DFT results

VTiLa2N5 (space group Cmc21) by r2SCAN meta-GGA => theoretical bandgap 1.04 eV
ZnErCsSe3 (space group Cmcm) by r2SCAN+rVV10 (remark: 4f levels left out) => theoretical bandgap 2.57 eV; vs experiment: optical gap 2.56 eV (for the face normal to the 10.9 Å axis, at an unstated temperature, by optical absorption, on a single crystal)
WZrMgO6 (space group P42nm) by HSE06 hybrid DFT => theoretical bandgap 3.86 eV
aluminum antimonide (AlSb) (space group P42/mnm) by HSE06 hybrid DFT => theoretical bandgap 1.35 eV; vs experiment: AlSb (F-43m): band gap 1.6 eV (300 K)
SnAg2BaSe4 (space group Ama2) by HSE06 hybrid DFT => theoretical bandgap 1.58 eV; vs experiment: SnAg2BaSe4 (orthorhombic, I222): band gap 1.42 eV
C14H8Cl4N2OS (space group P-1) by HSE06 hybrid DFT => theoretical bandgap 3.80 eV
TlZn4P3 (space group R-3m) by r2SCAN meta-GGA => theoretical bandgap 0.00 eV
PbHgNa2 (space group F-43m) by HSE06 hybrid DFT => theoretical bandgap 0.00 eV
LiNaRbAs (space group R3m) by HSE06 hybrid DFT => theoretical bandgap 0.48 eV
C5H5CuN3O5 (space group Pnma) by HSE06 hybrid DFT => theoretical bandgap 3.77 eV
VLiCs2Se4 (space group Fddd) by HSE06 hybrid DFT => theoretical bandgap 2.03 eV
Rh2Cm2O7 (space group Fd-3m) by HSE06 hybrid DFT => theoretical bandgap 0.00 eV